| compound | symmetry | case | measured | method | remark | calculated energy band gap [eV] |
|---|---|---|---|---|---|---|
| LaInMgTeSe₂ | Pm | - | - | DFT-HSE06 | - | 1.98 |
| Pt₅Cu | Cmmm | - | - | DFT-HSE06 | - | 0.00 |
| In7AsSb6 | I-4m2 | - | - | DFT-HSE06 | - | 0.23 |
| ordered Mg₀.₅Zn₀.₅O | Pna2₁ | - | Mg0.5Zn0.5O (alloy): band gap 4.5 eV (film, metastable solid solution) | DFT (LDA) | - | 1.99 |
| delafossite CuAlO2 | R-3m | - | - | DD-PBE0 | - | 3.53 |
| Rb₂PdH₆ | Fm-3m | -1% (001) biaxial strain | - | DFT-PBEsol | - | 3.35 |
| Cs₂PbTe₂ | Ibam | - | - | N12-SX | - | 2.10 |
| Ni2ZnSi2 | C2/m | - | - | DFT-HSE06 | - | 0.00 |
| C₇H₈S | P2₁ | under an applied pressure of 4 GPa | - | DD-r²SCANH | - | 5.76 |
| CsYHgSe₃ | Cmcm | - | band gap 2.54 eV (orthorhombic, single crystal, (001) face, measured on (001) crystal face) | DFT-HSE06 | - | 2.37 |
| Ba₃Sr₃Pb₂SbGe₃ | C2 | - | - | HSE12s+SOC | - | 0.00 |
| ScBi2S4 | R-3m | - | - | BEEF-vdW | - | 0.00 |
| FeGa₄Al | I4/mcm | +1% [110] uniaxial strain | - | PBEsol+DMFT | - | 0.00 |
| Cu₂Al₃ | P-3m1 | -0.8% (10-10) biaxial strain | - | PBEsol+D3 | - | 0.00 |
| Co5Pd4 | I4/mmm | - | - | WC | - | 0.00 |
| Zr₃AlO | Cmcm | - | - | DFT-HSE06 | - | 0.00 |
| Pt3Ni4 | R3 | - | - | DFT-HSE06 | - | 0.00 |
| C₁₄H₁₂N₂Se₄ | P-1 | under an applied pressure of 2 GPa | - | r²SCAN+D4 | - | 0.52 |
| cesium manganese tribromide | P6₃/mmc | +1% (0001) biaxial strain | - | DFT-HSE06 | not the ground state | 3.56 |
| C5FeS5 | C2/c | - | - | DFT-HSE06 | - | 2.77 |
| Co₂TaSi₂ | I4/mmm | - | - | PBEsol+DMFT | - | 0.00 |
| Ta3NbMo2 | I4/mmm | +1% biaxial strain in the (001) plane, other dimensions held | - | DFT-PBEsol | - | 0.00 |
| Lu₂Ni₄InSi₃ | P-4m2 | in the La₂Ni₄InSi₃ lattice | - | LAK | - | 0.00 |
| CsSn2Br5 | I4/mcm | +1.5% uniaxial strain along [110] | unstrained CsSn2Br5 (I4/mcm): band gap 3.3 eV (powder, diffuse reflectance) | DFT-HSE06 | - | 3.18 |